First-principles data

Q: What does HSE06+D3 give for Cr<sub>5</sub>Ge<sub>3</sub> (I4/mcm, no. 140)?
A: The volume is 14.8 Å³/atom.

Q: What does vdW-DF3-opt2 give for spinel trinickel tetrasulfide?
A: The volume is 14.8 Å³/atom.
Measurements on it find a volume of 16.05 Å³/atom (diffraction).

Q: What does rev-vdW-DF2 give for vulcanite copper monotelluride (Pmmn, no. 59)?
A: The volume is 22.7 Å³/atom.
In the lab, it shows a volume of 22.45 Å³/atom (diffraction).

Task: estimate the PET-OMATPES (a learned potential that was trained on r2SCAN), at its own relaxed structure and not DFT's result for hydrophilite (calcium chloride).
Answer: volume 28.2 Å³/atom
In the lab, it shows a volume of 28.09 Å³/atom (diffraction).

Q: What does DFT-HSE06 give for eitelite Na<sub>2</sub>Mg(CO<sub>3</sub>)<sub>2</sub>?
A: The volume is 10.5 Å³/atom.
Measurements on it find a volume of 10.52 Å³/atom (diffraction).

Q: What does r2SCAN+D4 give for CaB6 (Pm-3m)?
A: The volume is 10.0 Å³/atom.
In the lab, it shows a volume of 10.17 Å³/atom (diffraction).

Q: What does MACE-MPA-0 (a learned potential that was trained on PBE), at its own relaxed structure and not DFT's give for antifluorite lithium selenide?
A: The volume is 18.4 Å³/atom.
As measured, it has a volume of 18.05 Å³/atom (diffraction).

Q: What does PBEsol, at 300 K with vibrations, on the crystal relaxed again in that give for CrAs (Pnma)?
A: The volume is 15.6 Å³/atom.
Experimentally, it has a volume of 15.57 Å³/atom (diffraction).

Q: What does optB88-vdW give for Pb4V2O4(Se2O5)(SeO3)4 (Fdd2)?
A: The volume is 15.2 Å³/atom.
Experimentally, it has a volume of 15.07 Å³/atom (296 K, diffraction).

Q: What does r2SCAN+D4 give for NaClO3 (P213)?
A: The volume is 13.8 Å³/atom.
Experimentally, it has a volume of 14.12 Å³/atom (diffraction).

Task: estimate the optB88-vdW result for chalcopyrite silver aluminium selenide.
Answer: volume 25.1 Å³/atom
When it is measured, the volume is 23.83 Å³/atom (diffraction).

Q: What does optB86b-vdW give for KSb (P2<sub>1</sub>/c, no. 14)?
A: The volume is 37.5 Å³/atom.
As measured, it has a volume of 37.39 Å³/atom (diffraction).

Task: estimate the HSE06+D3 result for potassium dimolybdate (K<sub>2</sub>Mo<sub>2</sub>O<sub>7</sub>) (P-1, no. 2).
Answer: volume 15.5 Å³/atom
As measured, it has a volume of 15.79 Å³/atom (diffraction).

Q: What does rev-vdW-DF2 give for TiRh3 (Pm-3m)?
A: The volume is 14.0 Å³/atom.
Experiment gives TiRh3 (Pm-3m) a volume of 13.96 Å³/atom (diffraction).

Q: What does DFT-r2SCAN give for Th7Rh3 (P63mc)?
A: The volume is 27.3 Å³/atom.
Experiment gives Th7Rh3 (P63mc) a volume of 27.40 Å³/atom (diffraction).

Task: estimate the r2SCAN+D3 result for schafarzikite (FeSb<sub>2</sub>O<sub>4</sub>) (remark: D3 may have made this false).
Answer: volume 15.4 Å³/atom
In experiments on it, the volume is 15.58 Å³/atom (diffraction).

Q: What does rev-vdW-DF2 give for K<sub>2</sub>EuSiSe<sub>5</sub> (P2<sub>1</sub>/c, no. 14)?
A: The volume is 27.9 Å³/atom.
Measurements on K2EuSiSe5 (P21/c) find a volume of 28.44 Å³/atom (171 K, diffraction).

Task: estimate the AM05 result for rutile ZnF2 (P42/mnm).
Answer: volume 11.8 Å³/atom
In experiments on it, the volume is 11.55 Å³/atom (diffraction).

Task: estimate the rev-vdW-DF2 result for zincblende indium antimonide (F-43m, no. 216).
Answer: volume 35.7 Å³/atom
In experiments on it, the volume is 33.98 Å³/atom (diffraction).

Q: What does HSE06+D3 give for Ti<sub>2</sub>CS (P6<sub>3</sub>/mmc, no. 194)?
A: The volume is 11.7 Å³/atom.
When it is measured, the volume is 12.49 Å³/atom (diffraction).

Task: estimate the DFT-r2SCAN result for CsYHgSe3 (Cmcm).
Answer: volume 32.0 Å³/atom
Measurements on it find a volume of 30.65 Å³/atom (153 K, diffraction).

Q: What does BLYP give for antifluorite magnesium plumbide?
A: The volume is 28.6 Å³/atom.
Measurements on it find a volume of 26.38 Å³/atom (293 K, diffraction).

Q: What does revPBE+D3 give for elpasolite cesium silver antimony chloride?
A: The volume is 31.2 Å³/atom.
In the lab, Cs2AgSbCl6 (Fm-3m) shows a volume of 30.32 Å³/atom (213 K, diffraction).

Task: estimate the vdW-DF-cx result for arsenic triiodide (AsI<sub>3</sub>) (R-3, no. 148) (remark: it relaxed far from the starting structure).
Answer: volume 36.0 Å³/atom
As measured, it has a volume of 40.19 Å³/atom (diffraction).

Q: What does PBE+D3 give for Ba<sub>3</sub>Tb<sub>2</sub>P<sub>4</sub>S<sub>16</sub> (Pbcn, no. 60)?
A: The volume is 24.3 Å³/atom.
Measurements on it find a volume of 24.74 Å³/atom (293 K, diffraction).

Q: What does r2SCAN+D4 give for hexagonal Laves phase TaFe<sub>2</sub>?
A: The volume is 13.4 Å³/atom.

Task: estimate the optB88-vdW result for Ti3SiC2 (P63/mmc).
Answer: volume 12.1 Å³/atom
When Ti3SiC2 (P63/mmc) is measured, the volume is 11.96 Å³/atom (diffraction).

Q: What does LAK give for yttrium nickel borocarbide (YNi<sub>2</sub>B<sub>2</sub>C) (I4/mmm, no. 139)?
A: The volume is 11.1 Å³/atom.

Q: What does BEEF-vdW give for C54 titanium disilicide (Fddd, no. 70)?
A: The volume is 14.0 Å³/atom.
Experiment gives TiSi2 (Fddd) a volume of 14.14 Å³/atom (diffraction).

Q: What does HSE06+D3 give for rhombohedral LAO (R-3c, no. 167)?
A: The volume is 10.5 Å³/atom.
When it is measured, the volume is 10.85 Å³/atom (diffraction).

Task: estimate the rVV10 result for Nb<sub>4</sub>AlC<sub>3</sub> MAX phase.
Answer: volume 13.3 Å³/atom

Task: estimate the revPBE result for calcium titanium silicate (CaTiSiO<sub>5</sub>) (C2/c, no. 15).
Answer: volume 12.1 Å³/atom
Experiment gives CaTiSiO5 (C2/c) a volume of 11.49 Å³/atom (diffraction).